Benchmark for Ba5Sn3 (I4/mcm)

Volume. Calculations give 44.15 Å³/atom with r²SCAN. Experiment gives 42.66 Å³/atom (diffraction).